First-principles data

According to r2SCAN+rVV10, BiAsSe (C2/m, No. 12) has an atomic volume of 27.5 Å³/atom. According to r2SCAN+rVV10, Rb2GeTeSeS (C2/m, No. 12) has an atomic volume of 34.5 Å³/atom. At the r2SCAN+rVV10 level, CaSr3P3 (P2_13, No. 198) shows an atomic volume of 26.9 Å³/atom. At the r2SCAN+rVV10 level, Na2TlNp3Se6 (C2/m) shows an atomic volume of 28.2 Å³/atom. At the r2SCAN+rVV10 level, InHoTe2 (R-3m, No. 166) shows an atomic volume of 32.8 Å³/atom. At the r2SCAN meta-GGA level, CaCo2As2 (P4/nmm) shows an atomic volume of 16.1 Å³/atom. At the r2SCAN meta-GGA level, HgRu2Ce6 (C2/m, No. 12) shows an atomic volume of 24.8 Å³/atom. At the r2SCAN meta-GGA level, Ga2IrGe (Cmcm, No. 63) shows an atomic volume of 16.3 Å³/atom. According to r2SCAN+rVV10, Nb3SeI4Br3 (P3m1) has an atomic volume of 29.1 Å³/atom. According to r2SCAN meta-GGA, ZnCo2Sc6 (Immm, No. 71) has an atomic volume of 19.3 Å³/atom. According to r2SCAN meta-GGA, AgS2 (Pa-3, No. 205) has an atomic volume of 19.8 Å³/atom. At the r2SCAN meta-GGA level, Ga12FeHo4 (Im-3m, No. 229) shows an atomic volume of 18.1 Å³/atom. As measured, Ga12FeHo4 (Im-3m) has a volume of 18.11 Å³/atom (298 K, diffraction).